Calculated properties

Compound & Symmetry & Case & Theory & Remark & Result & observed \\
\hline
hcp Ni & P63/mmc & - & WC & doubtful & density of states at the Fermi level 2.095 states/eV per atom & - \\
IrNiSi2 & P2_1, monoclinic & at 12 GPa & PBEsol & - & density of states at the Fermi level 0.330 states/eV per atom & - \\
Ta3NbC4 & Pm-3m & +2.4% biaxial strain in the (001) plane & PBE+SOC & - & density of states at the Fermi level 0.352 states/eV per atom & - \\
La2TiGaO6 & P4/mmm & at 20 GPa & r2SCAN+D3(BJ)-ATM & doubtful & density of states at the Fermi level 0.272 states/eV per atom; spin polarisation near the Fermi level 64.95 % & - \\
Ni2CoSi6 & Immm, orthorhombic & - & r2SCAN+rVV10 & - & density of states at the Fermi level 0.130 states/eV per atom & - \\
TaMo & Cmmm & - & WC & - & density of states at the Fermi level 0.653 states/eV per atom; mean Fermi velocity 6.961 10⁵ m/s & - \\
rock-salt ZrN & - & - & PBE & - & density of states at the Fermi level 0.346 states/eV per atom; mean Fermi velocity 10.00 10⁵ m/s & - \\
ordered Mo0.25W0.75 & Fm-3m, cubic & constrained to the TaW3 lattice & RPBE & doubtful: the k-mesh, or the interpolation on it, may be too coarse & density of states at the Fermi level 0.550 states/eV per atom; mean Fermi velocity 4.577 10⁵ m/s & - \\
Al4Ni2TaTi & Pmm2, orthorhombic & - & PBE & - & density of states at the Fermi level 0.640 states/eV per atom & - \\
Hf3Ti3PtAl2 & Amm2 & - & PBEsol & - & density of states at the Fermi level 0.956 states/eV per atom & - \\
NiPtCoMn & Pmmm, orthorhombic & - & PBEsol & - & density of states at the Fermi level 0.983 states/eV per atom; mean Fermi velocity 2.894 10⁵ m/s; spin polarisation near the Fermi level 38.73 %; largest spin moment on one atom 2.770 μB & - \\
FeCoNi & I4mm & - & PBE & - & density of states at the Fermi level 1.254 states/eV per atom; mean Fermi velocity 2.409 10⁵ m/s; spin polarisation near the Fermi level -74.26 %; largest spin moment on one atom 2.609 μB & - \\
Pd3Zn3Al2 & Pmm2 & - & LAK & - & density of states at the Fermi level 0.274 states/eV per atom & - \\
Pt & Fm-3m & - & PBE & - & density of states at the Fermi level 1.873 states/eV per atom; mean Fermi velocity 4.288 10⁵ m/s; shear modulus (Hill average) 66.51 GPa; Young's modulus (Hill average) 183.6 GPa; elastic constant C11 323.0 GPa; elastic constant C12 222.7 GPa & shear modulus 61 GPa (fcc, commercial purity), Young's modulus 167 GPa (thin rod), C11 347 GPa (cubic, single crystal, 298 K), C12 245.8 GPa (single crystal, 300 K, inelastic X-ray scattering) \\
SrHfBi2Sb4 & P4/mmm & at 2 GPa & PBE & doubtful: the k-mesh, or the interpolation on it, may be too coarse & density of states at the Fermi level 0.732 states/eV per atom & - \\
Ta2Si & I4/mcm, tetragonal & under biaxial strain of -1% in the (100) plane & PBEsol & - & density of states at the Fermi level 0.515 states/eV per atom & - \\